Calculated properties

We ran HSE06 hybrid DFT on Hf4SiC2As (space group P-6m2) (on the lattice of Ti4SiC2As) and found that its density of states within about 0.2 eV of the Fermi level is 0.244 states/eV per atom.
We ran SCAN+rVV10 on BaZn2Sb (space group P4mm) and found that its formation energy is -0.24 eV per atom.
We ran HISS on CuBC$_{4}$N$_{4}$ (copper(I) tetracyanoborate) (space group P$\bar{4}$3m, no. 215) (+2.4% biaxial strain in the (111) plane) and found that its computed smallest direct gap is 5.557 eV.
When RbLiZnF6 (space group P312) (+1.5% uniaxial strain along [0001], other dimensions held) is calculated with GGA-PBEsol (remark: without LO-TO splitting), the highest zone-center phonon frequency is 461 cm⁻¹.
When Sc$_{6}$As$_{3}$TeSe$_{2}$ (space group C2/m, no. 12) is calculated with r2SCAN meta-GGA, the lowest optical phonon at the zone centre (negative if imaginary) is 96.52 cm⁻¹.
When Sc$_{4}$GaN$_{5}$ (space group Immm, no. 71) is calculated with GGA-PBEsol, the transverse speed of sound in a polycrystal is 5.418 km/s and the elastic Debye temperature is 806.8 K.
When SrAgCuGe$_{2}$ (space group I$\bar{4}$m2, no. 119) is calculated with revTPSS, the formation energy is -0.36 eV per atom.
When WIrTiAl (space group F$\bar{4}$3m, no. 216) is calculated with HISS, the computed band gap is 0.00 eV.
When CaLa2Ir (space group R3m) (at 6 GPa) is calculated with AM05, the density of states within about 0.2 eV of the Fermi level is 1.139 states/eV per atom and the mean Fermi velocity is 2.598 10⁵ m/s.
When Hf$_{2}$Ni (space group I4/mcm, no. 140) is calculated with r2SCAN meta-GGA, the volume is 17.7 Å³ per atom. In the lab, Hf2Ni (I4/mcm) shows a volume of 17.95 Å³/atom (diffraction).
When HfTa$_{2}$Nb$_{3}$C$_{6}$ (space group P4mm, no. 99) is calculated with HSE06 hybrid DFT (remark: doubtful: it includes the strain energy of another functional's geometry), the formation energy is -0.77 eV per atom.
When SnSiO$_{4}$ (space group I$\bar{4}$, no. 82) (+4.5% biaxial strain in the (001) plane) is calculated with WC, the computed band gap is 3.41 eV.
We ran HSE06+D3(BJ) on WMoS4 (space group P-6m2) (+4.5% biaxial strain in the (0001) plane, other dimensions held) and found that its computed smallest direct gap is 1.394 eV. In the lab, unstrained Mo0.5W0.5S2 (alloy, 2H, P63/mmc) shows a smallest direct gap of 1.94 eV (80 K, reflectance spectroscopy).
When half-Heusler HfPdSn (space group F$\bar{4}$3m, no. 216) is calculated with GGA-PBEsol, the lowest optical phonon at the zone centre (negative if imaginary) is 153.6 cm⁻¹.
When BeS (beryllium monosulfide) (space group P$\bar{3}$m1, no. 164) (-1% biaxial strain in the (0001) plane) is calculated with r²SCAN+D3(BJ), the energy relative to the unstrained cell is 2.219 meV/atom and the mean in-plane stress, positive in tension is -2.326 GPa.
We ran r2SCAN meta-GGA on TiCr2 (space group Fd-3m) (-0.5% uniaxial strain along [111]) and found that its computed band gap is 0.00 eV.